Computed values

formula, symmetry, case, functional, remark, result, lab value
NaAgCdGeSe4, "I-4, #82", "ε_[100] = +0.5%, uniaxial", hybrid DFT (HSE06), -, calculated smallest direct gap 1.831 eV; strain energy 0.056 meV atom⁻¹; uniaxial stress σ (positive in tension) 0.133 GPa, -
Y2Ag2Se3S, Cm, at 8 GPa, DFT (r2SCAN), -, ε(0) 14.4, -
Mg2Zn3S2SeTe2, "Cm, #8", -, PET-OMat-S (machine-learned potential), -, S-wave velocity of the polycrystalline material 2.307 km/s; Debye temperature from elastic constants 259.8 K, -
lithium aluminum disulfide, "I-42d, #122", -, PET-OMat-S+D3(BJ) (machine-learned potential), -, lowest zone-center optical phonon frequency (negative if imaginary) 131.2 cm⁻¹, -
PbCdBr2I2, "C2/m, #12", "[010], [001] shear strain component = +3.38%", PET-OMat-S+D3(BJ) (machine-learned potential), -, strain energy 1.365 meV atom⁻¹; τ 0.375 GPa, -
Pd4SiGe, "Imma, #74", -, DFT (r2SCAN), -, DOS near E_F (about ±0.4 eV) 0.184 states/eV per atom, -
Zn2SeTe, "R3m, #160", +3% biaxial strain parallel to (0001), DFT-PBEsol, -, calculated smallest direct gap 0.526 eV, "unstrained ZnSe0.5Te0.5 (alloy, F-43m): band gap = 2.3 eV"
magnesium telluride, "R-3m, #166", -, r2SCAN+D4, -, volume 33.4 Å³/atom, MgTe (P63mc): volume = 32.42 Å³/atom (diffraction)
Pb2Zn3S3Se2, "R3m, #160", -, DFT (LDA), doubtful: it includes the strain energy of another functional's geometry, ΔE_f -0.53 eV/atom, -
Cd2SnSiAs4, "I-42m, #121", -, PET-MAD-S 1.6 (machine-learned potential), -, volume 26.2 Å³/atom, -
HfZr2RuN4, I4/mmm, -, PET-OMat-S (machine-learned potential), -, elastic stiffness constant C44 88.06 GPa; Poisson's ratio ν_H in the Hill approximation 0.312; polycrystalline longitudinal elastic wave velocity v_l 6.427 km/s; S-wave velocity of the polycrystalline material 3.360 km/s; Debye temperature from elastic constants 494.3 K, -
cobalt gallium germanide Co2Ga2Ge, "P-3m1, #164", -, TM, doubtful: the cell isn't fully relaxed, ΔE_f -0.34 eV/atom, -